crystal & symmetry & system & expt. & functional & result \\
\hline
Mg2CdZnO4 & P3m1 & - & - & PBE0@PBE & theoretical E$_{gap}$ 3.23 eV \\
monoclinic Sc$_2$In$_2$AlN$_5$ & C2/m, no. 12 & neutral N vacancy (VN) (next to 2 In and 4 Sc), 30-atom simulation cell, with respect to the elemental phases & - & DFT-r2SCAN & defect formation enthalpy ΔH$_f$ 3.03 eV \\
monoclinic ordered Zr$_{0.4}$Ti$_{0.6}$ & Cm, no. 8 & neutral Zr vacancy (VZr) (next to 6 Ti and 6 Zr), Ti-rich case, periodic cell with 30 atoms & - & DFT-PBEsol & defect formation enthalpy ΔH$_f$ 2.17 eV \\
monoclinic ordered MoS$_{1.5}$Se$_{0.5}$ & C2/m, no. 12 & atomically thin sheet, 1-layer slab & MoS1.5Se0.5 (alloy, P63/mmc): optical gap 1.79 eV (1 layer, photoluminescence) & PBE0@PBE & theoretical E$_{gap}$ 2.91 eV \\
TiTaAl4 & Amm2 & (010) surface, 7.8 Å film & - & SevenNet-l3i5 (machine-learned potential) & specific surface energy 1.68 J/m2 \\
orthorhombic Si$_2$N$_2$O(010) surface & Cmc2$_1$, no. 36 & 5.5-Å-thick slab & - & DFT-PBE & ionization potential (IP) 6.36 eV \\
monoclinic Ti$_2$WSi$_2$Ge$_4$ & C2, no. 5 & - & - & PET-OMAD-S (machine-learned potential) & K$_0$ 147 GPa \\
Co2Ni3 & Immm & (001) surface, 18.4 Å film & - & PET-OMat-S (machine-learned potential) & specific surface energy 2.64 J/m2 \\
tetragonal AuIn$_2$ & P4/nmm, no. 129 & - & - & DFT-PBE & unit-cell parameter a 3.542 angstrom; lattice parameter c 11.47 angstrom \\
trigonal CaCd$_2$P$_2$ & P-3m1, no. 164 & P-site As (AsP), 1 out of 12 & - & DFT (LDA) & substitution energy E$_{sub}$ -0.05 eV \\
monoclinic HfTaSe$_4$ & P2/m, no. 10 & atomically thin sheet, 2L & - & PBE+D3(BJ) & mean nearest-neighbor separation 2.616 angstrom; thickness d from the bottommost to the topmost atom 9.396 angstrom; average interlayer spacing 6.107 angstrom \\
monoclinic Ca$_6$AuMg(100) surface & C2/m, no. 12 & 11.8-Å-thick slab & - & DFT-PBEsol & specific surface energy 0.72 J/m2 \\
AlB2-type MgB$_2$(11-20) surface & P6/mmm, no. 191 & 10.6-Å-thick slab & - & vdW-DF-cx & WF 4.27 eV \\
monoclinic Zn$_6$TeS$_2$Se$_3$ & C2, no. 5 & - & - & DFT-PBEsol & CBM effective mass 0.11 m₀ \\
SiSn & F-43m & (110) surface, 8.6 Å film, hydrogen-capped & - & RPBE & ionization potential (IP) 4.49 eV \\
triclinic GaAl$_3$P$_2$As$_2$ & P1, no. 1 & - & - & DFT-PBEsol & unit-cell parameter a 3.938 angstrom; lattice parameter b 6.817 angstrom; lattice parameter c 6.821 angstrom \\